LDA predicts that GeSi<sub>5</sub>N<sub>8</sub> (Pm) (+1.6% equibiaxial strain in (010)) has a computed smallest valence-to-conduction band gap at the same k-point of 3.997 eV.
LAK predicts that AuInTeSe (R3m) (fixed AuBiTeSe cell) has a density of states N(E) averaged over approximately E<sub>F</sub> ± 0.2 eV of 0.491 states/eV per atom and a mean carrier speed at the Fermi energy of 5.041 10⁵ m/s.
WC predicts that InGaO<sub>3</sub> (R32) (remark: doubtful: it includes the strain energy of another functional's geometry) has a ΔH<sub>f</sub> of -1.73 eV atom⁻¹.
MS2 predicts that CTe<sub>3</sub>Se (Cm) has a density of states N(E) averaged over approximately E<sub>F</sub> ± 0.2 eV of 0.267 states/eV per atom.
PW91 predicts that AlBNSb (Pmm2) (remark: doubtful: it includes the strain energy of another functional's geometry) has a ΔH<sub>f</sub> of -0.09 eV atom⁻¹.
MACE-MPA-0+D3(BJ) (machine-learned potential) gives InCu<sub>7</sub>O<sub>4</sub> (C2/m) (under uniaxial strain of +1% in the [001] direction) an E<sub>strained</sub> − E<sub>unstrained</sub> of 0.071 meV atom⁻¹ and a σ (uniaxial, tension positive) of 0.160 GPa.
mBJ predicts that CuAu-ordered Ga<sub>2</sub>PAs (-1% equibiaxial strain in (100)) has a computed smallest valence-to-conduction band gap at the same k-point of 1.919 eV. In experiments on GaP0.5As0.5 (alloy, F-43m), the smallest direct gap is 2.04 eV (polycrystal, 1e+17 carriers per cm³, 300 K, electroreflectance).
PBE gives Sr<sub>2</sub>Hg<sub>2</sub>CTe (P-6) (at 1 gigapascals) an average volume per atom of 26.6 Å3/atom.
PET-OMAD-S (machine-learned potential) predicts that SnSi<sub>2</sub>O<sub>6</sub> (C2) has an average volume per atom of 14.2 Å3/atom.
r2SCAN gives Sn<sub>2</sub>SiC (Cm) (fixed Ge<sub>2</sub>SiC cell) a computed electronic band gap of 0.00 eV.
PBEsol gives MgCd<sub>2</sub>ZnO<sub>4</sub> (Cm) (under uniaxial strain of -0.75% in the [100] direction) a lattice parameter a of 12.55 Å, a cell parameter along the b axis of 3.398 Å, a lattice parameter c of 5.834 Å, a calculated density of 5.672 g/cm³, a mean distance to the closest neighbouring atom of 2.017 Å and a shortest Mg–X distance (X in the first shell) of 1.947 Å.
r2SCAN gives In<sub>3</sub>AlP<sub>2</sub>Sb<sub>2</sub> (Amm2) a speed of sound (shear waves, polycrystal) of 2.466 km/s and a Debye temperature (elastic) of 267.1 K.
CHGNet 0.3.0 (machine-learned potential) gives CuAg<sub>7</sub>O<sub>4</sub> (R-3m) (+2% equibiaxial strain in (10-10)) an average volume per atom of 18.0 Å3/atom.
rev-vdW-DF2 gives Nb<sub>4</sub>S<sub>5</sub>Se<sub>3</sub> (P3m1) (+3% equibiaxial strain in (0001)) (remark: doubtful) a density of states N(E) averaged over approximately E<sub>F</sub> ± 0.4 eV of 0.722 states/eV per atom.
LDA predicts that Al<sub>6</sub>PAs<sub>2</sub>Sb<sub>3</sub> (P3m1) (+1.5% equibiaxial strain in (0001)) has an average volume per atom of 25.7 Å3/atom.
PBEsol gives RuNiAl<sub>4</sub> (I4/mmm) (-1% equibiaxial strain in (001)) a (001) out-of-plane strain of 0.438 %.
LAK predicts that In<sub>2</sub>AlAs<sub>2</sub>Sb (P3m1) has a computed electronic band gap of 0.21 eV.
PET-OMAD-S (machine-learned potential) gives titanium(II) sulfide (TiS) (P-6m2) (ε = +2% along [0001], all other strain components zero) (remark: without LO-TO splitting) a top zone-centre optical mode of 378 cm⁻¹.
r2SCAN gives TaNbSSe<sub>3</sub> (P3m1) (-1.5% equibiaxial strain in (0001)) (remark: doubtful) a density of states N(E) averaged over approximately E<sub>F</sub> ± 0.4 eV of 0.644 states/eV per atom.
MS2 predicts that HfSnO4 (R-3m) has a computed electronic band gap of 2.56 eV.
PBE+D3(BJ) predicts that In<sub>3</sub>GaS<sub>4</sub> (P3m1) (fixed In<sub>3</sub>GaSe<sub>4</sub> cell) has a mean distance to the closest neighbouring atom of 2.538 Å and an avg. NN distance at the S site (3 neighbors) of 2.538 Å.
PBE+D3(BJ) predicts that wurtzite cadmium(II) sulfide (P6<sub>3</sub>mc) (remark: without LO-TO splitting) has a top zone-centre optical mode of 292 cm⁻¹. In experiments on CdS (F-43m), the highest zone-centre phonon is 246 cm⁻¹ (film, 4.1 nm, 100 K, in situ resonant Raman).
PBE predicts that V<sub>3</sub>Cr<sub>6</sub>Co<sub>3</sub>C<sub>2</sub> (Imm2) has a maximum local spin moment of 0.010 Bohr magnetons.
LDA gives ScCu<sub>2</sub>InO<sub>4</sub> (C2/m) (-3% equibiaxial strain in (001)) an effective mass of electrons of 0.53 m_e.